First-principles data

We ran HSE06 hybrid DFT on cubic N1 Ti3 Zn3 (space group Fd-3m) and found that its formation enthalpy is -0.74 eV/atom.
We ran r2SCAN+D4 on a neutral Ga vacancy (site 5 of 6) in InGa6As7 (space group Cm) (42-atom cell) (remark: doubtful: the moment doesn't fit the electron count, so bands are partly filled on this k-mesh) and found that its M_tot per cell is 1.667 μB and its largest local spin magnetic moment μ_spin is 0.229 μB.
When the (010) surface of ZrTaC2 (space group C2/m) (4.8 Å film) is calculated with DFT (PBEsol), the γ_surf is 3.68 J m-2.
When neutral V_Ir (next to 2 Fe, 8 Ir and 2 Pt) in tetragonal Fe1 Ir6 Pt1 (space group P4/mmm) (cell size N_atoms = 32) is calculated with r2SCAN meta-GGA, the near-Fermi-level density of states (DOS, window half-width ≈ 0.4 eV) is 1.032 states/eV per atom, the spin polarisation near the Fermi level is 12.44 % and the largest local spin magnetic moment μ_spin is 3.256 μB.
We ran DFT (PBEsol) on a thin (10-10)-oriented layer of cadmium monoxide (CdO) (approx. thickness 13 Å, S instead of the outermost O) and found that its vacuum work function is 5.51 eV.
We ran HSE06 hybrid DFT on monoclinic B4 V3 (space group C2/m) and found that its volume per atom is 8.3 Å³ per atom. Measurements on B4 V3 (Immm) find a volume of 8.52 Å³/atom (diffraction).
When Re substituting for Sn in Ruddlesden-Popper Ba2SnO4 (1 in 5) is calculated with r2SCAN meta-GGA (remark: doubtful: differences from other cells or methods may come from unequal k-meshes, smearings or other settings), the largest local spin magnetic moment μ_spin is 1.686 μB.
When Sb_Se in cubic Mg3 Se4 Zn1 (space group P-43m) (1 of 16 replaced) is calculated with DFT (PBEsol), the M_tot per cell is 1 μB and the largest local spin magnetic moment μ_spin is 0.254 μB.
When neutral V_Te (site 2 of 2) in orthorhombic Cd2 Hg2 Se1 Te3 (space group Pmm2) (cell size N_atoms = 32) is calculated with MS-B86bl, the calculated maximum bandgap in the neighbourhood of the Fermi energy is 0.705 eV and the calculated highest occupied to lowest unoccupied eigenvalue gap is 0.705 eV.
When K_Cs (next to 2 Cs and 8 I) in tetragonal Cs3 I6 La1 (space group P4_2/m) (1 of 12 replaced) is calculated with HSE06 hybrid DFT, the calculated maximum bandgap in the neighbourhood of the Fermi energy is 4.343 eV and the calculated highest occupied to lowest unoccupied eigenvalue gap is 4.343 eV.
When the (001) face of wolframite-type gallium orthoniobate (7.4 Å thick film) is calculated with HSE06 hybrid DFT, the calculated energy band gap is 4.27 eV.
When Cs2Mg2KTlTe4 (space group Cm) is calculated with PET-OMAD-S (machine-learned potential), the formation enthalpy is -0.87 eV/atom.
We ran DFT-LDA on a neutral Sn vacancy (site 3 of 4) in SnGeSSe (space group Pm) (32-atom cell, from the pure elements) (remark: doubtful) and found that its E_f is 1.80 eV.
We ran DFT (PBEsol) on tetragonal Li1 O6 Ru1 Sr2 (space group I4/m) and found that its net spin moment is 0.03 μB/atom.
When the (10-11) surface of Pt2PdIn4 (space group R-3m) (7.2 Å film) is calculated with DFT (PBEsol) (remark: doubtful: the k-mesh, or the interpolation on it, may be too coarse), the near-Fermi-level density of states (DOS, window half-width ≈ 0.2 eV) is 0.440 states/eV per atom.
When monoclinic Ag2 Ga4 Sc3 (space group C2/m) is calculated with DFT (PBEsol), the lowest optical phonon frequency at Γ (imaginary shown as negative) is 45.18 1/cm.
When the (010) surface of PbSnSSe (space group P21/m) (8.4 Å film) is calculated with HSE06 hybrid DFT, the calculated smallest direct gap is 1.940 eV.
We ran r2SCAN meta-GGA on Br_Se in rhombohedral Mg1 Se1 Te1 Zn1 (space group R3m) (1 of 16 replaced) (remark: doubtful) and found that its substitutional energy is 1.66 eV.
We ran r2SCAN+rVV10 on monoclinic Cr2 Nb1 Se6 (space group C2/m) and found that its near-Fermi-level density of states (DOS, window half-width ≈ 0.2 eV) is 0.323 states/eV per atom, its spin polarisation near the Fermi level is 40.48 % and its largest local spin magnetic moment μ_spin is 2.848 μB.
We ran PBEsol+SOC on tetragonal Fe1 Ga1 Pt2 (space group I4/mmm) and found that its near-Fermi-level density of states (DOS, window half-width ≈ 0.2 eV) is 0.848 states/eV per atom, its largest local spin magnetic moment μ_spin is 2.882 μB and its magnitude of the largest atomic orbital magnetic moment is 0.038 μB.
When the (10-10) surface of CaCu2Si (space group P63/mmc) (3.5 Å film) is calculated with r2SCAN+rVV10, the vacuum work function is 3.24 eV.
We ran r2SCAN meta-GGA on the (10-10) face of hexagonal Al6 La2 Zn3 (space group P-62m) (20.1 Å thick film) and found that its γ_surf is 1.35 J m-2.
We ran r2SCAN meta-GGA on the (100) face of monoclinic Mg3 Mo1 N4 (space group C2/m) (9.0 Å thick film) and found that its ionization potential is 4.99 eV.
When Sn_Ti in rutile (titanium(IV) oxide) (1 of 8 replaced) is calculated with HSE06 hybrid DFT, the lattice constant a is 4.605 Å, the unit-cell edge length c is 2.975 Å, the ⟨d⟩ from the doped site to its 6 NNs is 2.040 Å and the change in average atomic volume is 2.111 %.